r2SCAN predicts that orthorhombic BCr (under +2.4% shear between [100] and [010]) has a calculated bandgap of 0.00 eV. Experiment gives unstrained BCr (orthorhombic, Bf type, Cmcm) a band gap of 0 eV (metallic, no gap).

r2SCAN+D3(BJ) gives La₂Se₃ (space group Fddd) a calculated bandgap of 2.21 eV. In experiments on La2Se3 (I-43d), the band gap is 2.3 eV.

HSE06 gives CsS (space group P-6m2) a calculated bandgap of 2.52 eV.

DD-RSH-CAM predicts that GePbS4 (space group I-4) has a calculated bandgap of 2.32 eV.

PBEsol predicts that chalcopyrite BeN₂Si (at 7.5 GPa) has a calculated bandgap of 3.40 eV.

evGW@r2SCAN predicts that BrTeTl₃ (space group C2/m) (+3% biaxial strain in (100), no Poisson relaxation) has a calculated bandgap of 1.26 eV.

HSE06 gives Al₄GeIr₅ (space group P4/mmm) a calculated bandgap of 0.00 eV.

HSE06+D3(BJ) gives ordered PtS₀.₇₅Se₁.₂₅ (space group P3m1) (ε_biax = +2% in the (0001) plane) a calculated bandgap of 0.00 eV.

B1WC predicts that ordered InGa₀.₅Al₀.₅Sb₀.₅As₂.₅ (space group Cm) (under uniaxial strain of +4.5% in the [001] direction) has a calculated bandgap of 0.73 eV.

revPBE0+SOC gives LuBiO4 (space group C2/c) (remark: doubtful) a calculated bandgap of 3.27 eV.

AM05 predicts that CaF₂ (space group P4₂/mnm) has a calculated bandgap of 6.90 eV. In experiments on CaF2 (Fm-3m), the band gap is 11.92 eV.

HSE06 predicts that C₂CoN₂S₂ (space group C2/m) (at 1.5 GPa) has a calculated bandgap of 2.63 eV. Measurements on C2CoN2S2 (C2/m) at ambient pressure find a band gap of 3.2 eV (powder, diffuse reflectance).

HSE06 predicts that rock-salt ThN (space group Fm-3m) has a calculated bandgap of 0.00 eV.

GW (G0W0@HSE06) gives O₅SrTeZn (space group C2/c) a calculated bandgap of 4.80 eV.

HSE06 predicts that Y2SiMoO8 (space group I-4) has a calculated bandgap of 3.86 eV.

WC predicts that CdO₅SiSn (space group C2/c) (under uniaxial strain of -0.8% in the [001] direction) has a calculated bandgap of 2.30 eV.